Calculated properties

Crystal; Symmetry; Case; experimental value; Functional; Remark; Result
HgPd2Ag; Fm-3m; -; -; OFR2; -; "electronic density of states near the Fermi level (within about 0.2 eV) 0.268 states/eV per atom; average Fermi velocity 7.919 10⁵ m/s"
Cs4Au2AsP; Amm2; uniaxially strained by -2.4% along [100], zero transverse strain; -; PBEsol; -; CBM effective mass 0.35 m_0
PbO2; I41/amd; +3% (100) biaxial strain; unstrained PbO2 (P42/mnm): volume 13.88 Å³/atom (diffraction); MACE-MPA-0 (machine-learned potential); -; mean atomic volume 17.3 Å^3/atom
Sn3Bi2Se3Te3; C2/m; +3% biaxial strain in the (010) plane, other dimensions held; -; r2SCAN; -; "nearest-neighbor distance averaged over all atoms 2.999 Å; minimum first-shell coordination distance d_min of Sn 2.883 Å; longest Sn–neighbour distance in the first coordination sphere 3.296 Å"
MgCd2Te3; C2; -; -; PBEsol; -; "lattice parameter a 7.806 Å; lattice parameter b 4.480 Å; c-axis lattice parameter 10.31 Å; mass per unit volume 5.822 g cm⁻³; nearest-neighbor distance averaged over all atoms 2.823 Å; β (conventional cell) 90.06 °"
La2Zn5Al3; P-4m2; -; -; LDA; doubtful; electronic density of states near the Fermi level (within about 0.2 eV) 0.401 states/eV per atom
ZnHgSSe; P3m1; -3% (10-10) biaxial strain; -; MACE-MPA-0+D3(BJ) (machine-learned potential); -; "strain energy per atom 12.72 meV atom⁻¹; mean in-plane normal stress in the tension-positive convention -2.746 GPa"
CoAu7; I4/mmm; -; -; HSE06; -; total magnetic moment per atom 0.00 μ_B/atom
isoferroplatinum (FePt3); -; -; Fe0.25Pt0.75 (alloy, Fm-3m): saturation moment per atom 0.94 μB (4.2 K, magnetization); SCAN+rVV10; not the ground state; total magnetic moment per atom 1.13 μ_B/atom
YRu2Cu3; P6/mmm; -; -; PBEsol; -; softest optical mode frequency at q = 0 (negative if unstable) 27.82 cm^-1
Ru3Ga; Pm-3m; using the Fe3Ga cell parameters; -; PBEsol; -; "C44 172.3 GPa; VRH Poisson's ratio 0.396; longitudinal sound speed in the polycrystalline material 7.139 km s⁻¹; polycrystalline shear wave velocity 2.957 km s⁻¹; Debye temperature from elastic constants 439.3 K"
hexagonal Laves phase YOs2; -; -; -; PBEsol; -; electronic density of states near the Fermi level (within about 0.4 eV) 0.931 states/eV per atom
MgGeTeO6; P312; -; -; PBEsol; -; calculated direct band gap 2.698 eV
FeIrMnGa; F-43m; -; -; optB88-vdW; -; total magnetic moment per atom 1.50 μ_B/atom
Co6LiZnGa4; I4/mmm; +0.5% (100) biaxial strain; -; r2SCAN+SOC; -; calculated energy band gap 0.00 eV
Au2FeGeSe4; Pmn21; -; -; r2SCAN; not the ground state; total magnetic moment per atom 0.46 μ_B/atom
WMoTe4; Amm2; -; -; r2SCAN+rVV10; -; "mass per unit volume 8.268 g cm⁻³; nearest-neighbor distance averaged over all atoms 2.723 Å; lattice parameter a 3.558 Å; lattice parameter b 14.55 Å; c-axis lattice parameter 6.131 Å; avg. NN distance at the Te site (3 neighbors) 2.725 Å"
ZrTi2Nb6; C2/m; -; -; HISS; -; mean atomic volume 18.3 Å^3/atom
TaAlF5; Immm; -; -; PBEsol; doubtful: a missing or small moment may come from starting with too little spin, or none; mean atomic volume 12.7 Å^3/atom
CoRhBr6; R-3; -; -; HSE06; -; calculated energy band gap 0.00 eV
Cu3As; Pm-3m; -; Cu3As (P-3c1): volume 13.48 Å³/atom (diffraction); r2SCAN-L; -; mean atomic volume 23.7 Å^3/atom
NaBrF6; R-3m; -; -; r2SCAN; -; mean atomic volume 13.2 Å^3/atom
HfTi3C3Si; R3m; uniaxial [0001] strain of +1%; -; PBEsol; -; mean atomic volume 12.1 Å^3/atom
Ba3MgTa2O9; P-3m1; under 9 GPa; -; MS2; -; CBM effective mass 0.67 m_0